DFT results

compound  space group  theory  remark  result  experimental value
chalcopyrite CuGaSe2  -  r2SCAN meta-GGA  -  atomisation energy per atom 3.52 eV/atom  cohesive energy = 3.456 eV per atom (heat of atomization)
In1 Na1 O6 Te2  Pbca  r2SCAN meta-GGA  -  mean atomic volume 15 Å³ per atom  volume = 14.96 Å³/atom (298 K, diffraction)
osbornite (TiN)  -  B3LYP  -  zone-center TO phonon frequency 509 cm⁻¹  -
SrGa2O4  P21/c  r2SCAN meta-GGA  -  mean atomic volume 14 Å³ per atom  volume = 14.42 Å³/atom (diffraction)
jeppeite (K2Ti6O13)  -  HSE06+D3  -  a 15.420 Å; lattice constant b 3.756 Å; unit-cell edge length c 9.038 Å; unit-cell angle β 99.69 deg  -
rock-salt CoO  -  vdW-DF3-opt2  without LO-TO splitting  ω_max(Γ) 374 cm⁻¹  highest zone-centre phonon = 335.2 cm⁻¹ (295 K, infrared reflectivity)
1T-VSe2  -  MS2  -  net magnetization 0.4 μB/atom  -
Nb5Si3  I4/mcm  OFR2  -  a 6.565 Å; unit-cell edge length c 11.848 Å  a = 10.01, c = 5.07 Å (β, tetragonal)
orthorhombic InVO4  -  optB86b-vdW  -  C33 141 GPa; C44 44.0 GPa; C66 33.8 GPa  -
MnAl2O4 spinel  -  B3LYP  in its own antiferromagnetic order  net magnetization 0.0 μB/atom  -
Fe2 Ge3  P-4c2  DFT-LDA  -  net magnetization 0.0 μB/atom  -
orthorhombic CsPbBr3  -  LAK  it relaxed far from the starting structure  orientation-averaged shear modulus G 6.60 GPa; Young's modulus (isotropic average) 17.8 GPa; aggregate Poisson's ratio 0.347; C11 32.3 GPa; C12 14.6 GPa; C13 17.7 GPa  Young's modulus = 15.8 GPa
Ti2CS MAX phase  -  B3LYP  -  T_D 739 K  Debye temperature = 765 K (hexagonal 211 MAX phase, ceramic, calorimetric, specific heat)
marcasite-type FeSe2  Pnnm  HSE06+D3  -  C33 243 GPa; C44 80.4 GPa; C66 132 GPa  -
Nb2CAs MAX phase  P63/mmc  DFT (PBE)  -  mean atomic volume 14 Å³ per atom  -
D022 TaPd3  I4/mmm  HSE06 hybrid DFT  -  net magnetization 0.0 μB/atom  -
perovskite RbMnF3  -  B3LYP  -  computed smallest valence-to-conduction band separation at the same k-point 5.64 eV  -
L21 Co2TiSn  -  LAK  -  formation energy from the elements -0.2 eV/atom  formation enthalpy = -0.398 eV/atom (powder, 298 K, high-temperature direct synthesis calorimetry)
CoTiO3  R-3  DFT (PBEsol)  the same as without the splitting, since it is a metal in PBEsol  highest zone-center phonon frequency with LO-TO splitting 647 cm⁻¹  -
Br1 Fe1 O5 Te2  P2_1/c  B3LYP  -  formation energy from the elements -1.1 eV/atom  -
Br2 Fe1  P-3m1  BEEF-vdW, with its ensemble's spread  -  formation energy from the elements -0.5 eV/atom  formation enthalpy = -251.1 kJ/mol (CdI2 type)
mullite-type PbAlO(BO3)  -  vdW-DF-cx  -  a 6.807 Å; lattice constant b 5.761 Å; unit-cell edge length c 8.198 Å  a = 6.921, b = 5.713, c = 8.021 Å (295 K, powder neutron diffraction, on the paper's own axes)
Ba2 Nb1 O6 Tb1  I4/m  RPBE  -  ε_inf 4.79  -
RuIn3  P42/mnm  HSE06 hybrid DFT  -  formation energy from the elements -0.3 eV/atom  -
Cu3Au-type PtCu3  -  r2SCAN meta-GGA  -  atomisation energy per atom 4.50 eV/atom  -
orthorhombic Bi2S3  -  B3LYP  -  static dielectric constant ε_0 55  static permittivity = 100 (single crystal)
chalcostibite CuSbS2  Pnma  r2SCAN meta-GGA  -  mean atomic volume 21 Å³ per atom  volume = 20.69 Å³/atom (diffraction)
W  Im-3m  r2SCANh  -  B_0 334 GPa  bulk modulus = 300 GPa (single crystal, from elastic constants)
B12 Zr1  Fm-3m  vdW-DF-cx  -  formation energy from the elements -0.2 eV/atom  -
Br2 La1 S2 Sb1  P2_1/c  BEEF-vdW  -  mean atomic volume 31 Å³ per atom  volume = 28.48 Å³/atom (diffraction)
B1 NaCl  -  r2SCAN meta-GGA  -  a 5.592 Å  a = 5.64 Å (halite)
cubic InAs  F-43m  PBE+D3  -  B_0 54 GPa  bulk modulus = 59.1 GPa (300 K, average of literature values)